PBE+U run on Ca₂InVO₆ (C2/m) finished: volume per atom = 12.3 Å3/atom
PBE+U run on V₂SiO₅ (Cmc2₁) finished: volume per atom = 11.0 Å3/atom
MACE-MPA-0 (machine-learned potential) run on PbAl2HfO6 (P4/mmm) finished: volume per atom = 10.5 Å3/atom
DFT (PBE) run on SnSi3 (C2/m) finished: volume per atom = 23.7 Å3/atom
r2SCAN+D3(BJ) run on GeSi₂O₆ (C222) finished: volume per atom = 14.4 Å3/atom
r2SCAN meta-GGA run on La₃Ni₂ (R3̄) finished: volume per atom = 25.4 Å3/atom
DFT (PBEsol) run on Ge₂SiC (P4̄m2), -2% (100) biaxial strain finished: volume per atom = 16.0 Å3/atom
DFT (PBE) run on ordered Si₀.₅Sn₀.₅ (C2/c), -0.5% (001) biaxial strain finished: volume per atom = 27.3 Å3/atom
SevenNet-l3i5 (machine-learned potential) run on Rb₂WHgF₆ (Fm3̄m) finished: volume per atom = 23.8 Å3/atom
PET-OMat-S (machine-learned potential) run on ordered VSn₀.₅Ge₀.₅ (Pmmm) finished: volume per atom = 16.4 Å3/atom
DFT-LDA run on Cs2FeGaS4 (C2), -1.5% biaxial strain in the (001) plane finished: volume per atom = 26.7 Å3/atom
DFT (PBEsol) run on ordered Hf₀.₅Zr₀.₅C (R3̄m), +1% (0001) biaxial strain finished: volume per atom = 12.6 Å3/atom
DFT (PBE) run on alpha-Ta finished: volume per atom = 18.3 Å3/atom; vs experiment: volume 18.06 Å³/atom (diffraction)
DFT (PBE) run on InAl₂Sb₃ (P3m1) finished: volume per atom = 32.2 Å3/atom
DFT (PBE) run on GeSnO₃ (Pm3̄m) finished: volume per atom = 13.3 Å3/atom
PET-MAD-S 1.6 (machine-learned potential) run on ordered Sc₀.₄In₀.₂Ga₀.₄N (R3̄m) finished: volume per atom = 10.8 Å3/atom
MACE-MPA-0 (machine-learned potential) run on ordered CrZr₀.₅Ti₀.₅N₂ (Pmm2), uniaxially strained by +1% along [010] finished: volume per atom = 9.7 Å3/atom
r2SCAN+rVV10 run on SbBN₂ (P6̄2m) finished: volume per atom = 12.1 Å3/atom
DFT (PBEsol) run on WN₂ (P6₃/mmc), uniaxially strained by +2.4% along [0001] finished: volume per atom = 9.5 Å3/atom; vs experiment: unstrained WN2 (R-3m): volume 13.18 Å³/atom (diffraction)
DFT-LDA run on PbSnCl4 (R-3m) finished: volume per atom = 27.3 Å3/atom
MACE-MPA-0 (machine-learned potential) run on MgTiO₃ (R3̄c), at 12 GPa finished: volume per atom = 10.0 Å3/atom; vs experiment: MgTiO3 (R-3) at ambient pressure: volume 10.25 Å³/atom (diffraction)
PET-MAD-S 1.6 (machine-learned potential) run on InAl₃N₃As (P3m1), +1% (0001) biaxial strain finished: volume per atom = 14.3 Å3/atom
DFT (PBE) run on HfZrTiN₃ (P6̄m2), -0.5% (0001) biaxial strain finished: volume per atom = 11.1 Å3/atom
PET-OMat-S (machine-learned potential) run on Au₅Ni₃Sn₈ (P3̄m1) finished: volume per atom = 21.0 Å3/atom